Co-site Sb in C15 NbCo2 (6.25% Sb-doped) was studied in r²SCAN+rVV10, where its density of states N(E) averaged over approximately E_F ± 0.4 eV equals 1.355 states/eV per atom.
the Mg3Sc4Cu(110) surface (P4/mmm, no. 123) (6.9 Å slab) was studied in PBEsol, where its work function Φ equals 3.50 eV.
Within r2SCAN, Te-site Sb (site 3 of 4) in CdHg2Te3 (Pmm2, no. 25) (16.7% Sb-doped) is found to have a computed energy gap between occupied and unoccupied states of 0.000 eV.
Within r²SCAN+rVV10, ScCoIn5 (P4/mmm, no. 123) is found to have a density of states N(E) averaged over approximately E_F ± 0.4 eV of 0.379 states/eV per atom.
Within PBEsol, the triclinic CuWO4(100) surface (13.9 Å slab) (remark: not the ground state) is found to have a computed electronic band gap of 0.00 eV. In the lab, bulk CuWO4 (triclinic, wolframite-related, P-1) shows a band gap of 2.3 eV (300 K, optical absorption).
The (010) surface of GaAlS3 (Pnma) (7.1 Å film) was studied in r2SCAN, where its γ_surf equals 0.46 J m-2.
Within HSE06, the (11-20) surface of Hg3S2Se (P3m1) (6.3 Å film) is found to have a VBM depth below vacuum of 5.98 eV.
Within r²SCAN+rVV10, the MgTiO3(100) surface (P-1, no. 2) (20.1 Å slab) is found to have a VBM depth below vacuum of 5.83 eV.
the Ba2ZnNAs(010) surface (P2_1/m, no. 11) (6.2 Å slab) was studied in HSE06, where its VBM depth below vacuum equals 3.26 eV.
the Fe2Pd6Au(010) surface (Fmmm, no. 69) (11.4 Å slab) was studied in r2SCAN, where its magnetization M equals 0.94 μB/atom.
Within HSE06, NaCdSbS3 (C2/c) is found to have a ΔH_f of -0.74 eV per atom.
Te-site Bi (site 2 of 2) in Pt3SSe3Te2 (Cm, no. 8) (1 out of 12) was studied in rVV10, where its ΔE_sub equals 0.08 eV.